Computed values

- beta-Si3N4 (P63/m): optB88-vdW (remark: doubtful: it includes the strain energy of another functional's geometry) heat of formation -1.30 eV atom⁻¹; vs measured: formation enthalpy -828 kJ/mol, or -1.226 eV/atom (powder, 298.15 K, fluorine combustion calorimetry)
- Na3Ba3BiP2 (P-6): DFT-PBEsol heat of formation -0.78 eV atom⁻¹
- ScGeSbTe4 (R3m): r2SCAN+rVV10 (remark: doubtful: it includes the strain energy of another functional's geometry) heat of formation -0.34 eV atom⁻¹
- ordered GeS0.25Se0.75 (Pm): DFT (LDA) heat of formation -0.26 eV atom⁻¹
- In2TaVO8 (Amm2): DFT-PBEsol (remark: doubtful: it includes the strain energy of another functional's geometry) heat of formation -2.12 eV atom⁻¹
- InSn3 (I4/mmm): DFT-PBE heat of formation 0.04 eV atom⁻¹
- HgZn2O3 (Cm): DFT-r2SCAN (remark: doubtful: it includes the strain energy of another functional's geometry) heat of formation -1.12 eV atom⁻¹
- TaSe2 (P6_3/mmc), nanosheet, thickness 1 layer: DFT-r2SCAN (remark: doubtful: it includes the strain energy of another functional's geometry) heat of formation -0.90 eV atom⁻¹
- WMo2Si6 (C222): DFT (LDA) (remark: doubtful: it includes the strain energy of another functional's geometry) heat of formation -0.50 eV atom⁻¹
- Ag6LiInS4 (I222): LAK (remark: doubtful: it includes the strain energy of another functional's geometry) heat of formation -0.36 eV atom⁻¹
- Zr3TiCo4Sb4 (P-43m): DFT-r2SCAN heat of formation -0.74 eV atom⁻¹
- Al6PSb2As3 (Pm): PET-OMat-S (machine-learned potential) heat of formation -0.35 eV atom⁻¹